compound  symmetry  case  experiment  functional  remark  highest Γ-point phonon frequency [cm-1]
sulphur dioxide  P21  -  SO2 (Aea2): highest zone-centre phonon 1322 cm⁻¹ (infrared absorption)  r2SCAN+D3(BJ)  without LO-TO splitting  1322
CuK2RbSe2  I4/mmm  -  -  GGA-PBEsol  without LO-TO splitting  337
GePtV  P21/m  +4.5% biaxial strain in the (100) plane  -  GGA-PBEsol  without LO-TO splitting  283
Ti6O  P-31m  +3.6% uniaxial strain along [0001], other dimensions held  -  HSE06 hybrid DFT  without LO-TO splitting  473
Mn2AlB2 MAB phase  Cmmm  +1% biaxial strain in the (001) plane  -  MACE-MPA-0 (machine-learned potential)  without LO-TO splitting  774
Ru7Ti  Fmm2  -  -  GGA-PBEsol  without LO-TO splitting  273
IrKS2  R-3m  -  -  optB88-vdW  without LO-TO splitting  338
CNbV  P21/m  -  -  PET-OMat-S (machine-learned potential)  without LO-TO splitting  680
α-quartz silicon dioxide  -  at 4.5 GPa  SiO2 (P3221) at ambient pressure: highest zone-centre phonon 1157 cm⁻¹ (1.5 K, infrared reflectivity fit)  GGA-PBEsol  without LO-TO splitting  1125
germanium(IV) sulfide  I-42d  -  -  r2SCAN meta-GGA  without LO-TO splitting  404
N2TeZr2  P63/mmc  -2% biaxial strain in the (0001) plane  -  r2SCAN meta-GGA  without LO-TO splitting  574
alpha-MoO3  Pnma  -  highest zone-centre phonon 995 cm⁻¹ (α, orthorhombic, powder, Raman-active modes only, Raman scattering)  rVV10  without LO-TO splitting  1004